Simulation summary

La2FeAlO6 (Fm-3m) | PBEsol+U | largest spin moment on one atom 4.272 μB
Li2CoTiO4 (P1), Cm-ordered | PBE | largest spin moment on one atom 2.453 μB | energy relative to the C2/m order 12.08 meV/atom
Na3Mn2SbO6 (C2/m) | PBE+U | largest spin moment on one atom 4.600 μB
Li2CrSiO5 (Pmn2_1) | r2SCAN | largest spin moment on one atom 2.010 μB
SrV2Sb2O7 (R32) | PBE+U | largest spin moment on one atom 1.830 μB
ZnFeGa4O8 (F-43m), at 9 gigapascals | LDA | largest spin moment on one atom 3.419 μB
Rb3VSi2O7 (Cmcm) | r2SCAN | largest spin moment on one atom 1.920 μB
Ag2FeC2O6 (R-3) | r2SCAN | largest spin moment on one atom 3.690 μB
melilite-type Sr2MnGe2O7 | r2SCAN | largest spin moment on one atom 4.480 μB [experiment: ordered moment = 3.99 μB (for Mn, 2.5 K, neutron powder diffraction)]
Hf3Fe5B2 (P4/mbm) | PBE | largest spin moment on one atom 0.360 μB
EuCo2As2 (I4/mmm) | PBE | largest spin moment on one atom 6.499 μB
CaAgCoF6 (P-31c) | PBE+U | largest spin moment on one atom 3.240 μB